compound; symmetry; system; method; remark; average volume per atom [Å3/atom]; expt.
tetragonal Sr3Sc2O7; I4/mmm, no. 139; -; r²SCAN+rVV10; -; 14; -
orthorhombic SiSO; I2_12_12_1, no. 24; -; r2SCAN; -; 18; -
tetragonal Rh3Si; I4/mcm, no. 140; -; PBEsol; -; 13; -
cubic CoAl7; Fm-3m, no. 225; -; HSE06; doubtful: a missing or small moment may come from starting with too little spin, or none; 15; -
MgBeSe2; I-42d; -; LDA; -; 20; -
TiPtCu2; P4/mmm; -; HSE06; -; 14; -
tetragonal ordered Ge0.375Si0.625; I-42m, no. 121; -; r²SCAN+rVV10; -; 21; -
tetragonal Hf2Ni2AlSb; I-42d, no. 122; -; HSE06; -; 18; -
BaCu2As2; P4/mmm; -; rev-vdW-DF2; -; 22; -
trigonal Rb3HCl2; P-3m1, no. 164; -; r2SCAN; -; 33; -
tetragonal HfCu4ZnAl2; P4/mmm, no. 123; -; HSE06; -; 14; -
Ga6P2AsSb3; P3m1; -; PBEsol; -; 25; -
tetragonal Ni4NbV3; I4/mmm, no. 139; -; PBEsol; -; 12; -
tetragonal TaIrPtZn; I-4m2, no. 119; -; AM05; -; 15; -
tetragonal W2TaMo3; P4mm, no. 99; -; EAM (force field); -; 16; -
tetragonal Ni2AuIn; P4/mmm, no. 123; -; r²SCAN-L; -; 15; -
Hf2TiSSe5; Cm; at 6 GPa; HSE06+D3(BJ); -; 20; -
orthorhombic Cu2CdGeSe2Te2; Fmm2, no. 42; -; PET-OMat-S (machine-learned potential); -; 27; -
Zr2TiSSe5; Cm; at 0.5 GPa; r²SCAN+D3(BJ); -; 24; -
rhombohedral Hg4ZnSe2Te3; R3m, no. 160; (11-20)-plane biaxial strain: -3%; GAM; -; 34; -
chalcopyrite CuGaS2; -; ε_[110] = -2%, uniaxial; r2SCAN; -; 18; unstrained CuGaS2 (I-42d): volume = 18.72 Å³/atom (diffraction)
orthorhombic Pb2AlTaO6; Pmm2, no. 25; -; r2SCAN; -; 12; -
monoclinic Y2Ge2O7; C2/m, no. 12; (001)-plane biaxial strain: -1%; CHGNet 0.3.0+D3(BJ) (machine-learned potential); -; 14; unstrained Y2Ge2O7 (P43212): volume = 13.01 Å³/atom (295 K, diffraction)
hexagonal Ti3Ir2NiAl3; P-62m, no. 189; (0001)-plane biaxial strain: +1.5%; PBEsol; -; 15; -